Computed values

## Cl$_2$P$_2$PtZr (space group Pm)
PBE+D3(BJ) results
lowest Γ-point phonon frequency excluding acoustic modes (imaginary reported as negative): -57.99 cm-1

## AlO$_3$Sc (space group R32), under biaxial strain of +2% in the (0001) plane
rigid-ion Morse (force field) results
volume: 10.3 Å³ per atom
measured: unstrained AlO3Sc (Pnma): volume 9.30 Å³/atom (283 K, diffraction)

## BeF$_6$Pd (space group R$\bar{3}$)
GGA-PBE results
calculated band gap: 1.47 eV

## Ba3ZrNb2O9 (space group P-3m1)
GGA-PBEsol results
formation energy from the elements: -3.09 eV atom⁻¹

## Cd$_4$Pb$_3$Sr$_4$Te$_3$ (space group Cm)
PET-OMAD-S (machine-learned potential) results
Voigt–Reuss–Hill shear modulus: 11.51 GPa
isotropic Young's modulus in the Voigt–Reuss–Hill (VRH) scheme: 30.76 GPa

## TiSiC2 (space group P3m1)
PET-OMat-S+D3(BJ) (machine-learned potential) results
remark: without LO-TO splitting
ω$_{max}$(Γ): 831 cm-1

## MoSe$_4$W (space group P$\bar{6}$m2), under biaxial strain of +1% in the (0001) plane
PBE+D3(BJ) results
calculated minimum direct band gap: 1.231 eV
measured: unstrained MoSe4W (alloy, P63/mmc): smallest direct gap 1.6 eV (80 K, reflectance)

## AgRu$_2$Ta (space group Fm$\bar{3}$m)
RPBE results
volume: 15.9 Å³ per atom